Calculated properties

La₂AsTe (#123) by BLYP → N(E) within ~0.2 eV of EF 0.464 states/eV per atom, avg. Fermi velocity vF 5.685 10⁵ m/s
ordered Ta₁.₅Nb₁.₅Pt (#155), neutral Pt-on-Nb antisite (Pt_Nb), simulation box of 32 atoms by HISS → N(E) within ~0.4 eV of EF 0.640 states/eV per atom
Sr₆PtBi₂ (#189), neutral Sr-on-Bi antisite (Sr_Bi), 27-atom host supercell, chemical potentials taken from the elemental phases by PET-MAD-S 1.6 (machine-learned potential) → defect formation enthalpy ΔHf 4.14 eV
In₂Ga₄BP₇ (#8), Pb atom occupying an In lattice site (Pb_In) (site 2 of 2), 1 out of 4 by hybrid DFT (HSE06) (remark: doubtful: it includes the strain energy of another functional's geometry) → substitution energy E_sub 2.12 eV
InGa₄BAs₆ (#6) by DFT (PBEsol) (remark: doubtful: the cell and its end members may not have kept one structure) → ΔH_mix relative to In₅BAs₆ (Pm) and Ga₅BAs₆ (Pm) 13.11 meV atom⁻¹
tetragonal strontium titanium trioxide, Nb atom occupying a Ti lattice site (Nb_Ti), 1 out of 8 by DFT (PBEsol) (remark: doubtful) → total spin magnetic moment of the cell 0.221 Bohr magnetons, maximum spin magnetic moment on a single atom 0.029 Bohr magnetons
Be₃HgMgZnTe₆ (#8) by DFT (PBEsol) → formation energy -0.33 eV per atom
tetragonal scheelite BiVO4 (I41/a) by HSEsol+SOC → average volume per atom 12.3 Å³/atom [experiment: BiVO4 (Pbcn): volume = 13.44 Å³/atom (diffraction)]
1T-SiTe2 (P-3m1), I substituting for Te, 1 in 36 by mBEEF (remark: doubtful) → N(E) within ~0.4 eV of EF 0.306 states/eV per atom
ZnSiO₃ (zinc metasilicate) (#30), (0 1 0) facet, d_slab = 10.8 Å by DFT (r2SCAN) → ionization potential 7.03 eV
Sr₃ReO₆ (#87) by DFT (PBEsol) → formation energy -2.50 eV per atom
Ti₄AgZn, (110) surface slab, ca. 8 Å thick, outermost silver exchanged for copper by hybrid DFT (HSE06) → computed energy gap 0.00 eV
Fe₅Co₂ (#166), (0001) facet, d_slab = 11.3 Å by vdW-DF2 (remark: doubtful: it includes the strain energy of another functional's geometry) → surface energy γ 2.33 J/m2
ZrCoSi (#62), Ta atom occupying a Zr lattice site (Ta_Zr), 1 out of 8 by BEEF-vdW → N(E) within ~0.4 eV of EF 0.708 states/eV per atom
Mg₃Ir₂RhSn₃ (#189) by optB88-vdW → N(E) within ~0.4 eV of EF 0.436 states/eV per atom
Mg₃In₂Sn₃ (#2), Al atom occupying an In lattice site (Al_In), 1 out of 8 by BEEF-vdW → N(E) within ~0.4 eV of EF 0.440 states/eV per atom
SnGe₄S₂Te₃ (#8), neutral vacant Te site (Va_Te) (site 1 of 3), simulation box of 30 atoms by AM05 → computed occupied-unoccupied gap 0.000 eV
IrZnGa (P-62m), (10-10) surface, 20.5 Å film by hybrid DFT (HSE06) → computed energy gap 0.00 eV
BaSr₃Ge₂As₄ (#4) by PBEsol+D3(BJ) → computed energy gap 0.56 eV
2H-YCuO₂ (#194) by r2SCAN+rVV10 → computed largest gap near EF 2.933 eV, computed occupied-unoccupied gap 2.933 eV [experiment: YCuO2 (phase not stated): optical gap = 3.5 eV]
HgCd4S2Se3 (Cm) by Stillinger-Weber (force field) → average volume per atom 26.6 Å³/atom
GeSi₁₁ (#146), N atom occupying a Ge lattice site (N_Ge), 1 out of 4 by DFT (PBEsol) (remark: doubtful) → total spin magnetic moment of the cell 0.126 Bohr magnetons, maximum spin magnetic moment on a single atom 0.007 Bohr magnetons
Fe₃Pt (#194), (0001) facet, d_slab = 19.2 Å by PBEsol+DMFT → long-time d-shell moment in the paramagnet (maximum over sites) 2.546 Bohr magnetons, largest instantaneous d-shell magnetic moment 2.790 Bohr magnetons
HfZr₅N₃ (#65) by DFT (r2SCAN) → a-axis length 7.663 Å, unit-cell parameter b 22.85 Å, unit-cell parameter c 3.292 Å
AlB₂ (aluminium diboride) (#191), Cu atom occupying an Al lattice site (Cu_Al), 1 out of 18 by MS0 (remark: doubtful: it includes the strain energy of another functional's geometry) → substitution energy E_sub 0.69 eV
tetragonal antiperovskite Li₂HOCl, freestanding sheet, layer count 3 by r2SCAN+D3(BJ) → thickness d from the bottommost to the topmost atom 12.05 Å, average interlayer distance d 4.527 Å
Li₂CuSn₂, (001) surface slab, ca. 10 Å thick, outermost lithium exchanged for zinc by hybrid DFT (HSE06) → workfunction 4.38 eV
Hf2TiRh2NiAl3 (Amm2), In substituting for Al (10-fold site), 1 in 9 by vdW-DF → N(E) within ~0.4 eV of EF 0.518 states/eV per atom
Y₄N₃ (#166) by hybrid DFT (HSE06) (remark: doubtful: it includes the strain energy of another functional's geometry) → formation energy -1.57 eV per atom
TiSnS₃Se (#6), freestanding sheet, 1L by rVV10 → computed energy gap 0.50 eV
Co₂Ga₂Ge (#164), (101̄0) facet, d_slab = 13.7 Å by DFT (r2SCAN) → surface energy γ 1.88 J/m2
Au₈In₂Ge (#71), (0 0 1) facet, d_slab = 5.9 Å by DFT (PBEsol) (remark: doubtful) → N(E) within ~0.2 eV of EF 0.343 states/eV per atom